Simulation summary

Sr4Mg3 [Cmmm], In-for-Mg substitution, 1 of 12 replaced / PBEsol (remark: doubtful) / substitution energy: -0.70 eV
Al4NP3(11-20) surface [R3m], 5.5 Å thick film / HSE06 / calculated smallest direct gap: 1.296 eV
BaCdOPo [P63mc], (11-20) surface, 11.1 Å film / PBEsol / surface energy: 0.33 J/m²
MgMoN2 [P63/mmc], Cr substituting for Mg, 1 in 8 / PBEsol+SOC / net spin moment of the cell: 4 μB / largest spin moment on one atom: 3.107 μB / largest orbital moment on one atom, in size: 0.024 μB
ordered Mg0.25Cd0.5Zn0.25Se(11-20) surface [P3m1], 6.3 Å thick film / HSE06 / calculated band gap: 2.95 eV
8H-carborundum, Sn-for-Si substitution (site 4 of 4), 12.5% Sn-doped / GLLB-SC / calculated widest gap near the Fermi level: 1.295 eV / calculated gap between filled and empty levels: 1.295 eV; vs experimental value: undoped SiC (8H, P63mc): band gap 2.86 eV (indirect, exciton gap)
Y4CTe2(001) surface [C2/m], 7.3 Å thick film / LDA (remark: doubtful: the average over energy may be far from the value at the Fermi level itself, and can even change the other way) / density of states within about 0.2 eV of the Fermi level: 0.680 states/eV per atom
Nb3Al2 [P4/mbm] / PBEsol / bulk modulus: 167 GPa
GeSb2Te4 (GST-124) [C2/m] / r²SCAN+rVV10 / lattice constant a: 7.385 Å / lattice constant b: 4.261 Å / lattice constant c: 14.06 Å / density: 6.298 g/cm³ / mean distance to the nearest neighbour: 2.987 Å / mean distance from Sb to its 6 nearest neighbours: 3.086 Å; vs experimental value: GeSb2Te4 (stable, layered, R-3m): density 6.467 g/cm³ (calculated from lattice parameters)
La2Cu4ZnSi3 [C222], As-for-Si substitution (4-fold site), 1 of 9 replaced / r2SCAN / lattice constant a: 5.896 Å / lattice constant b: 5.905 Å / lattice constant c: 9.956 Å / mean distance from the doped site to its 4 nearest neighbours: 2.517 Å / change in volume per atom: 0.515 %
Ru9Ir7 [P3m1], Pd-for-Ru substitution (site 7 of 9), 11.1% Pd-doped / HSE06 / density of states within about 0.4 eV of the Fermi level: 0.739 states/eV per atom
BaCa2MgSnSiO8 [P3] / PBEsol / hole mass (harmonic mean over directions): 2.484 m_e / highest zone-centre vibration of the computed cell: 907.2 cm⁻¹
TiRuRhZn [P4mm] / r2SCAN / lattice constant a: 3.057 Å / lattice constant c: 5.946 Å / density: 9.482 g/cm³ / mean distance to the nearest neighbour: 2.603 Å / shortest distance between two atoms: 2.591 Å
Ca5Ag2Al [Fmmm], Si substituting for Al, 1 in 4 / r2SCAN / substitution energy: -0.50 eV
CdZn2Se3 [P3m1], Sb-for-Cd substitution, 1 of 4 replaced / PBEsol / lattice constant a: 4.057 Å / lattice constant c: 10.38 Å / mean distance from the doped site to its 4 nearest neighbours: 2.791 Å / change in volume per atom: 1.696 %
SrNi4In2 [I4/mcm] / HSE06 / calculated band gap: 0.00 eV
IrNi(001) surface [I4_1/amd], 9.3 Å thick film / LDA / work function: 5.23 eV
CaMo2O4 [Imma], W substituting for Mo, 1 in 8 / r²SCAN+rVV10 / substitution energy: 0.86 eV
AcAt3, (0001) surface slab, ~12 Å thick, outermost At replaced by I / HSE06 / calculated band gap: 3.19 eV
Au6Cu5(001) surface [Immm], 5.9 Å thick film / HSE06 / density of states within about 0.2 eV of the Fermi level: 0.227 states/eV per atom
Mg2ScWO6 [R3], Ca-for-Mg substitution (site 2 of 2), 1 of 8 replaced / r2SCAN (remark: doubtful) / substitution energy: -0.40 eV
Mn3PtS8 [R-3m], sheet, 2 layers / r²SCAN+rVV10 / electron effective mass: 0.54 electron masses
Fr2PtCl6 [Fm-3m], I-for-Cl substitution, 1 of 24 replaced / HSE06 / calculated widest gap near the Fermi level: 2.633 eV / calculated gap between filled and empty levels: 2.633 eV
Nb4O5 [P4_2/nmc], N-for-O substitution (site 1 of 2), 5% N-doped / PBEsol+DMFT / largest lasting moment of a d shell in the paramagnet: 0.129 μB / largest instantaneous moment of a d shell: 1.581 μB
SrMg2As2(10-11) surface [P-3m1], 10.1 Å thick film / PBEsol / electron affinity: 2.47 eV
AlB2-type TiB2 [P6/mmm] / MS1 / density of states within about 0.4 eV of the Fermi level: 0.138 states/eV per atom
Ba4SiCl4 [C2/m], (110) surface, 13.2 Å film / WC / ionization energy: 2.76 eV
CaNbVO6 [Cm] / r2SCAN (remark: doubtful: the cells may differ in a second way, such as a distortion that only some of them made, so their differences needn't come from the stated change) / mean distance from V to its 5 nearest neighbours: 1.861 Å / mean distance from Nb to its 5 nearest neighbours: 1.959 Å
Hf4GaSnN2 [P-6m2], (11-20) surface, 6.4 Å film / HSE06 / calculated band gap: 0.00 eV
CaY2SnO6 [R3], In-for-Ca substitution, 1 of 4 replaced / r²SCAN+SOC / calculated widest gap near the Fermi level: 3.500 eV / calculated gap between filled and empty levels: 0.000 eV
SrMn2SiGe [Cmcm] / AM05 / magnetic moment: 0.79 μB per atom
LiOH (anhydrous lithium hydroxide) [Ama2] / AM05 / volume: 7.8 Å³ per atom; vs experimental value: LiOH (P4/nmm): volume 9.08 Å³/atom (diffraction)